First-principles data

1. B2Na2O6Ti [No. 166]: hybrid DFT (HSE06) calculated band gap 3.70 eV
2. alpha-LiNOSi: DFT (r2SCAN) mass per unit volume 2.76 g/cm3, ΔE vs. competing phases -15 meV per atom, E_coh 5.51 eV atom⁻¹
3. O3V7 [No. 12]: DFT (r2SCAN) V/N 11.0 Å^3/atom
4. F3LiPd [No. 161], transition: Néel: r²SCAN fit to orders paramagnetic Curie temperature θ_p by total-energy mapping of magnetic orders -320 K, magnon bandwidth from energy mapping 80 meV, magnon speed from a fit to the energies of magnetic configurations 28.9 km s⁻¹
5. DyKO2 [No. 166]: hybrid DFT (HSE06) V/N 16.1 Å^3/atom
6. AgF3Li [No. 204]: DFT (r2SCAN) E_form -2.05 eV atom⁻¹
7. CoHf2Re3 [No. 194]: the learned potential PET-OMATPES, at its own relaxed structure and not DFT's MLIP-relaxed volume 16.18 Å^3/atom, formation energy ΔE_f with structures relaxed and evaluated by a machine-learned interatomic potential -0.396 eV atom⁻¹, MLIP energy above competing phases (MLIP-relaxed structures) 38 meV per atom
8. CsVI3 [P63/mmc]: DFT (PBE) mass per unit volume 4.59 g/cm3, ΔE vs. competing phases -20 meV per atom, E_coh 2.95 eV atom⁻¹
9. pyrargyrite Ag3S3Sb [No. 161]: mBJ calculated mBJ band gap 1.23 eV; vs lab value: band gap 1.91 eV (single crystal, 300 K, optical absorption edge)
10. CoO6Sr2W [No. 14]: r²SCAN+U E_form -2.63 eV atom⁻¹
11. Co3Ge2Na3O10 [No. 12]: DFT (r2SCAN) incompressibility 117 GPa
12. CsIrPt2Se6 [No. 162]: hybrid DFT (HSE06) calculated band gap 1.87 eV
13. F2Mn3O2 [No. 115]: r²SCAN+U E_form -2.30 eV atom⁻¹
14. Cu3Te3Y [No. 148]: DD-r²SCANH with spin-orbit coupling calculated band gap 1.06 eV; vs lab value: Cu3Te3Y (trigonal, P-3): band gap 0.72 eV (thermal gap from conductivity)
15. CaSi2Tc2 [No. 139]: DFT (PBEsol) total magnetic moment per atom 0.00 μ_B/atom
16. Cl3Rb [No. 123]: r²SCAN+rVV10 mass per unit volume 2.03 g/cm3, E_coh 2.39 eV atom⁻¹
17. Ga2Ru [No. 70]: hybrid DFT (HSE06) calculated band gap 0.59 eV; vs lab value: optical gap 0.85 eV (300 K, direct)
18. Na4GeO4 [P-421c]: DFT (r2SCAN) V/N 12.8 Å^3/atom
19. Mg4Mn2As2Te3 [R-3m]: r²SCAN+rVV10 V/N 22.9 Å^3/atom
20. CsF4La [No. 123]: hybrid DFT (HSE06) calculated band gap 8.15 eV
21. SZn [No. 31]: hybrid DFT (HSE06) calculated direct band gap 3.46 eV; vs lab value: SZn (zincblende, F-43m): band gap 3.8 eV (direct)
22. BiSeBr [Pnma]: DFT (r2SCAN) r2SCAN high-frequency relative permittivity 7.97
23. Fe2F5·2H2O [No. 74]: r²SCAN+U E_form -1.91 eV atom⁻¹
24. F11PPb3 [No. 12]: r²SCAN+rVV10 E_form -2.72 eV atom⁻¹